Simulation summary

Task: estimate the r²SCAN result for Mg<sub>2</sub>Cd<sub>3</sub>ZnS<sub>6</sub> (space group P2/m).
Answer: computed minimum vertical band gap 1.439 eV

Q: What does TASK give for Mg6Zn3HgS2Te8 (space group Cm)?
A: The computed minimum vertical band gap is 1.493 eV.

Q: What does mTASK give for Na<sub>2</sub>SrSe<sub>2</sub> (space group P-3m1) (+2% biaxial strain in the (11-20) plane, other dimensions held)?
A: The computed minimum vertical band gap is 5.626 eV.

Q: What does vdW-DF-cx give for C<sub>6</sub>H<sub>9</sub>NO<sub>4</sub>S (space group P2<sub>1</sub>/c)?
A: The computed minimum vertical band gap is 3.820 eV.

Task: estimate the HSE result for ZrPtS<sub>3</sub>Se (space group Pm).
Answer: computed minimum vertical band gap 1.626 eV and optical transition energy (median) 4.299 eV

Task: estimate the HSE result for MgZnAl<sub>4</sub>O<sub>8</sub> (space group Amm2).
Answer: computed minimum vertical band gap 6.245 eV and optical transition energy (median) 14.62 eV

Task: estimate the HSE result for MgSc2Se2Te2 (space group C2).
Answer: computed minimum vertical band gap 2.511 eV, Hill shear modulus 8.16 GPa, VRH-averaged elastic modulus E 21.64 GPa, Poisson's ratio from the Hill-averaged bulk and shear moduli 0.327, polycrystalline longitudinal sound velocity 2.916 km/s and transverse sound velocity v<sub>t</sub> of the polycrystalline aggregate 1.480 km/s

Task: estimate the r2SCAN50 result for CsBiH (space group C2/m).
Answer: computed minimum vertical band gap 2.650 eV

Q: What does vdW-DF give for Ga<sub>6</sub>AlP<sub>3</sub>As<sub>4</sub> (space group Imm2)?
A: The computed minimum vertical band gap is 1.375 eV.

Task: estimate the r2SCANh result for PbCdSeTe (space group P2/m).
Answer: computed minimum vertical band gap 0.674 eV

Task: estimate the HSE result for In<sub>4</sub>Hf<sub>2</sub>SnO<sub>12</sub> (space group P1).
Answer: computed minimum vertical band gap 3.772 eV

Q: What does rev-vdW-DF2 give for AsF<sub>4</sub> (space group P1)?
A: The computed minimum vertical band gap is 4.660 eV.

Task: estimate the r2SCAN+D3(BJ) result for alpha-vanadium pentoxide (space group Pmmn).
Answer: computed minimum vertical band gap 2.406 eV
Experimentally, it has a smallest direct gap of 2.3 eV (powder, diffuse reflectance).

Task: estimate the PBE0 result for zinc tungstate (space group I4<sub>1</sub>/a).
Answer: computed minimum vertical band gap 4.336 eV

Task: estimate the HISS result for GaAl3P2As2 (space group Amm2) (-0.8% biaxial strain in the (010) plane).
Answer: computed minimum vertical band gap 2.351 eV

Task: estimate the HSE result for AuTlI<sub>4</sub> (space group C2/m) (at 1 GPa).
Answer: computed minimum vertical band gap 1.142 eV and optical transition energy (median) 4.585 eV

Task: estimate the GGA-PBEsol result for BeHgSi<sub>2</sub>As<sub>4</sub> (space group I-4).
Answer: computed minimum vertical band gap 1.032 eV

Q: What does GW (G0W0@r2SCAN) give for CaLaAgS<sub>2</sub>Se (space group Cmcm) (on the lattice of PbLaAgS2Se)?
A: The computed minimum vertical band gap is 2.942 eV.

Task: estimate the HSE result for Sr2LaTaO6 (space group C2/m).
Answer: computed minimum vertical band gap 5.434 eV

Task: estimate the mBJ result for AgCuIn<sub>2</sub>Se<sub>2</sub>Te<sub>2</sub> (space group C2).
Answer: computed minimum vertical band gap 0.624 eV

Task: estimate the SCAN result for Ca<sub>4</sub>MgCdP<sub>2</sub>As<sub>2</sub> (space group Cm) (+1% biaxial strain in the (001) plane, other dimensions held).
Answer: computed minimum vertical band gap 1.703 eV

Q: What does DD-RSH-CAM give for HgI (space group I4/mmm) (at 1 GPa)?
A: The computed minimum vertical band gap is 2.575 eV.

Task: estimate the BEEF-vdW result for Ba<sub>2</sub>LaTaO<sub>6</sub> (space group R-3).
Answer: computed minimum vertical band gap 3.819 eV

Q: What does HISS+SOC give for AlAsS<sub>4</sub> (space group I-4)?
A: The computed minimum vertical band gap is 3.724 eV, the Hill shear modulus is 15.35 GPa, the VRH-averaged elastic modulus E is 37.61 GPa, the elastic constant C<sub>11</sub> is 42.40 GPa, the elastic constant C<sub>12</sub> is 0.49 GPa and the elastic constant C<sub>13</sub> is 22.53 GPa.

Task: estimate the LDA result for InGaO<sub>3</sub> (space group Cmc2<sub>1</sub>) (+1% biaxial strain in the (010) plane).
Answer: computed minimum vertical band gap 1.587 eV
Measurements on unstrained InGaO3 (β-Ga2O3 type, C2/m) find a band gap of 3.3 eV (approximate).

Q: What does HSE give for Ir<sub>2</sub>As<sub>3</sub>N (space group P2<sub>1</sub>)?
A: The computed minimum vertical band gap is 0.931 eV.

Q: What does OFR2 give for bismuth oxyselenide (space group I4/mmm)?
A: The computed minimum vertical band gap is 1.504 eV.

Q: What does OFR2 give for C3Te8 (space group P-1) (at 1 GPa)?
A: The computed minimum vertical band gap is 0.504 eV.

Q: What does r²SCAN give for MgBe<sub>2</sub>Zn<sub>2</sub>S<sub>5</sub> (space group R3m)?
A: The computed minimum vertical band gap is 3.439 eV.

Task: estimate the MS-B86bl result for strontium peroxide (space group C2/c) (+0.75% shear strain between [010] and [001]).
Answer: computed minimum vertical band gap 3.991 eV

Q: What does r²SCAN give for In<sub>2</sub>Ga<sub>2</sub>As<sub>3</sub>Sb (space group Fmm2) (remark: doubtful: the gap is so narrow that the bands may be crossed or inverted)?
A: The computed minimum vertical band gap is 0.079 eV.

Q: What does HSE give for CrVO4-type aluminum phosphate?
A: The computed minimum vertical band gap is 7.407 eV.